First-principles data

We ran r²SCAN on V2Co [I4/mcm] and found that its volume is 12.4 Å³ per atom. When trigonal SrH₂SeS [P3m1, #156] is calculated with LDA, the volume is 21.0 Å³ per atom. When InGa3P3As [Cm] is calculated with PBEsol, the volume is 22.0 Å³ per atom. We ran N12 on orthorhombic magnesium mercury oxide MgHg₂O₃ [Immm, #71] and found that its volume is 13.0 Å³ per atom. When tetragonal Ta₄Au intermetallic [I4/m, #87] is calculated with PBEsol, the volume is 17.5 Å³ per atom. We ran rMS-RPBEl on LaNiPdAs2 [I-4m2] (+1% biaxial strain in the (110) plane) and found that its volume is 18.5 Å³ per atom. When tetragonal scandium iridium rhodium silicide ScIrRhSi₂ [I4̄m2, #119] is calculated with r²SCAN, the volume is 15.5 Å³ per atom. When monoclinic calcium gold oxide CaAuO₂ [C2/m, #12] is calculated with vdW-DF2, the volume is 15.1 Å³ per atom. We ran PBEsol on beta-Ag₂CdI₄ [I4̄2m, #121] (+2.4% biaxial strain parallel to (100)) and found that its volume is 36.7 Å³ per atom. When hexagonal CuZrSn intermetallic [P6₃mc, #186] is calculated with PBEsol, the volume is 18.3 Å³ per atom. When tetragonal CdSiN₂ [I4̄2d, #122] (+1.2% biaxial strain parallel to (001)) is calculated with LDA, the volume is 11.5 Å³ per atom. We ran r2SCAN+rVV10 on tetragonal Al₄AsS₃ [I4/mmm, #139] and found that its volume is 17.2 Å³ per atom. When orthorhombic YHfAg₄ intermetallic [Cmmm, #65] is calculated with PET-OMat-S (machine-learned potential), the volume is 20.2 Å³ per atom. We ran PET-OMAD-S (machine-learned potential) on GeSi5 [Imm2] (at 2 GPa) and found that its volume is 20.0 Å³ per atom. We ran PBEsol on orthorhombic AuBiOTe [Cmme, #67] and found that its volume is 21.2 Å³ per atom. We ran PET-OMAD-S (machine-learned potential) on rhombohedral lanthanum strontium tin oxide La₂SrSnO₆ [R3̄, #148] and found that its volume is 16.1 Å³ per atom. We ran SevenNet-l3i5 (machine-learned potential) on rhombohedral ZnGeN₂ [R3̄m, #166] (+1% biaxial strain parallel to (101̄0)) and found that its volume is 10.2 Å³ per atom. Experimentally, unstrained ZnGeN2 (Pna21) has a volume of 11.40 Å³/atom (diffraction). When monoclinic sodium copper tin telluride Na₂Cu₂SnTe₄ [C2/m, #12] is calculated with PBEsol, the volume is 26.0 Å³ per atom. When NaBeAs [P63/mmc] is calculated with PET-OMat-S+D3(BJ) (machine-learned potential), the volume is 17.9 Å³ per atom. Experiment gives it a volume of 18.85 Å³/atom (diffraction). We ran HSE06 on monoclinic AgInSSe [Cc, #9] and found that its volume is 26.5 Å³ per atom. We ran MACE-MPA-0 (machine-learned potential) on orthorhombic potassium sodium hydride KNa₂H₃ [Immm, #71] and found that its volume is 17.0 Å³ per atom. When orthorhombic Si₃C [Imm2, #44] (-4.5% biaxial strain parallel to (001)) is calculated with HSE06, the volume is 13.9 Å³ per atom. We ran r²SCAN on monoclinic K₂NaH₂F [Cm, #8] and found that its volume is 18.4 Å³ per atom. When CdIn2Te4 [I4/m] is calculated with PBEsol+D3(BJ), the volume is 30.9 Å³ per atom. As measured, CdIn2Te4 (I-4) has a volume of 34.10 Å³/atom (diffraction).